DFT results

When Ag₇Sn (Immm) is calculated with DFT (PBEsol), the volume is 17.3 Å³/atom.
When Ti6TlSnC2 (Fm-3m) is calculated with r2SCAN meta-GGA, the volume is 15.2 Å³/atom.
We ran r2SCAN+D3(BJ)-ATM on Ta₂V (P4/mmm) and found that its volume is 16.4 Å³/atom.
When Cu6BiPS8 (F-43m) is calculated with SOGGA11, the volume is 18.9 Å³/atom.
We ran DFT (PBEsol) on Ni₂Pt₂Ag₅ (Immm) and found that its volume is 14.9 Å³/atom.
When Hf2SeSTe2 (C2/m) is calculated with rev-vdW-DF2, the volume is 26.9 Å³/atom.
We ran HSE06 hybrid DFT on V6Mo5In (Immm) and found that its volume is 14.5 Å³/atom.
We ran r2SCAN meta-GGA on LiAgCuPS₄ (Aem2) and found that its volume is 19.4 Å³/atom.
We ran DFT (PBEsol) on BaSrHfS4 (P21/m) and found that its volume is 27.8 Å³/atom.
When Cu3Au-type PtCu₃ is calculated with PET-MAD-S 1.6 (machine-learned potential), the volume is 12.5 Å³/atom.
We ran DFT (PBEsol) on Mg₂NiS₄ (Cmmm) and found that its volume is 18.3 Å³/atom.
We ran SevenNet-l3i5 (machine-learned potential) on Zr₈Bi (I4/mmm) and found that its volume is 23.9 Å³/atom.
When UFeAs₂ (P4/nmm) is calculated with MACE-MPA-0 (machine-learned potential), the volume is 17.7 Å³/atom.
When Sc₂In₂Ga₃N₇ (Cm) is calculated with r2SCAN meta-GGA, the volume is 11.0 Å³/atom.
When Mg2Zn4GeO8 (I4/mmm) is calculated with rigid-ion Morse (force field), the volume is 9.9 Å³/atom.
When KNa₂Au₃AsP (R3m) is calculated with DFT (PBEsol), the volume is 23.0 Å³/atom.
We ran MACE-MPA-0 (machine-learned potential) on ScBN₂ (P3m1) and found that its volume is 10.0 Å³/atom.
We ran r2SCAN meta-GGA on Sr₃Cr₂O₈ (C2) and found that its volume is 13.8 Å³/atom. As measured, Sr3Cr2O8 (R-3m) has a volume of 13.89 Å³/atom (diffraction).
We ran MACE-MPA-0 (machine-learned potential) on CaZn₂O₃ (Immm) and found that its volume is 12.0 Å³/atom.
When Zr3S3Se2Te (Cm) is calculated with HSE06+D3, the volume is 25.9 Å³/atom.
When GeAs2Te4 (C2/m) is calculated with r2SCAN+rVV10, the volume is 27.8 Å³/atom.
When NpFe2Si2 (I4/mmm) is calculated with SevenNet-0 (machine-learned potential), the volume is 14.2 Å³/atom.
We ran DFT (PBEsol) on Zr₈Sn (I4/mmm) and found that its volume is 22.0 Å³/atom.
We ran PET-OMAD-S (machine-learned potential) on Mg2Ir2Li3Zn (C222) and found that its volume is 14.2 Å³/atom.